We ran GGA-PBE on FeCoB₂ [Pmn2₁] (+2.4% shear strain between [001] and [100]) and found that its magnetic moment per atom is 0.28 Bohr magnetons per atom.
When LiVF₃ [R3̄] (+1% biaxial strain in the (0001) plane) is calculated with mBJ, the magnetic moment per atom is 0.00 Bohr magnetons per atom.
When L10 CoNi [P4/mmm] is calculated with DFT-LDA, the magnetic moment per atom is 1.12 Bohr magnetons per atom. Measurements on CoNi (Fm-3m) find a saturation moment per atom of 1.2 μB (extrapolated to 0 K and infinite field, magnetic induction).
When Co₂Pd [I4/mmm] is calculated with DFT-LDA, the magnetic moment per atom is 1.21 Bohr magnetons per atom.
We ran GGA-PBEsol on Sr₂HfMnO₆ [P4/mmm] (+2.4% biaxial strain in the (001) plane) (remark: not the ground state) and found that its magnetic moment per atom is 0.30 Bohr magnetons per atom.
We ran PBE+U on Gd4Pt7Si2 [Pbam] and found that its magnetic moment per atom is 2.20 Bohr magnetons per atom.
We ran LDA (VWN) on fcc iron [Fm3̄m] (remark: not the ground state) and found that its magnetic moment per atom is 0.00 Bohr magnetons per atom. Experimentally, Fe (fcc, Fm-3m) has a saturation moment per atom of 2.5 μB (film, metastable fcc, epitaxial, high-spin, lattice constant 3.65 A).
When L12 MnNi₃ [Pm3̄m] is calculated with GGA-PBEsol, the magnetic moment per atom is 1.13 Bohr magnetons per atom. Measurements on it find a saturation moment per atom of 1.1 μB (Cu3Au type, 0 K, ordered state).
We ran GGA-PBEsol on cubic perovskite strontium cobaltite [Pm3̄m] (+0.5% biaxial strain in the (001) plane) and found that its magnetic moment per atom is 0.48 Bohr magnetons per atom. When unstrained SrCoO3 (cubic perovskite, Pm-3m) is measured, the saturation moment per atom is 0.5 μB.
When V2Se2O11 [C2/c] is calculated with r²SCAN, the magnetic moment per atom is 0.00 Bohr magnetons per atom.
When RhPt₂Ni [P3m1] (on the lattice of CoPt2Ni) is calculated with GGA-PBEsol, the magnetic moment per atom is 0.42 Bohr magnetons per atom.
When Fe₂₀In₃C₆ [Fm3̄m] is calculated with GGA-PBE, the magnetic moment per atom is 1.34 Bohr magnetons per atom.